DFT results

r²SCAN run on MoNb3Se8 (No. 25), +3% (010) biaxial strain (remark: doubtful: it includes the strain energy of another functional's geometry) finished: strain energy Es = 5.198 meV per atom
PBE run on GaIn2P3 (No. 119), cell parameters taken from In2GaAs3 finished: mean nearest-neighbour distance = 2.597 angstrom, mean distance between the phosphorus site and the 4 closest atoms = 2.619 angstrom
PBE run on anti-NiAs-type niobium nitride, at a pressure of 15 GPa finished: ab-plane ρ × λ = 24.18 10⁻¹⁶ Ω m², ρλ along the c-axis = 16.35 10⁻¹⁶ Ω m²
r²SCAN run on GaIn3SbP3 (No. 160), -1% (0001) biaxial strain finished: lowest optical-branch frequency at the BZ center (negative for an imaginary mode) = 57.90 cm-1
PBE run on MoWSe4, 2D form, uniaxially strained in-plane by +3.6%, normal to a shortest lattice vector finished: electron affinity χ = 3.73 eV
HSE06@PBE run on SnCSi2O8 (No. 5), +3% equibiaxial strain in (010), other strain components zero finished: calculated lowest direct band-gap energy E_dir = 4.723 eV
LDA run on SnZrS4, 2D form finished: valence band maximum below the vacuum level = 6.63 eV
PBE run on Ga3P2As (No. 156), cell parameters taken from In3P2As (remark: doubtful) finished: elastic stiffness constant C44 = 28.73 GPa, Hill-averaged Poisson ratio = -0.028, longitudinal sound velocity vl (polycrystalline) = 4.060 km/s, polycrystalline transverse sound velocity = 2.910 km/s, ΘD (elastic) = 310.7 K
MACE-MPA-0 (machine-learned potential) run on CoCu2Al (P4/mmm) finished: atomic volume = 12.1 Å³ per atom
GFN1-xTB (tight binding) run on MoW3S8 (No. 44), uniaxially strained by -4.5% along [100], zero transverse strain finished: calculated energy band gap = 1.64 eV; vs expt.: Mo0.25W0.75S2 (alloy, P63/mmc): optical gap 1.9 eV (1 layer, reflectance contrast at room temperature)
PET-MAD-S 1.6 (machine-learned potential) run on GaSc5N6 (No. 12) finished: lowest optical-branch frequency at the BZ center (negative for an imaginary mode) = 99.70 cm-1
SCAN run on Ni4Pt3IrSi8 (No. 6), +1.6% [100] uniaxial strain finished: N(E) within ~0.4 eV of EF = 0.263 states/eV per atom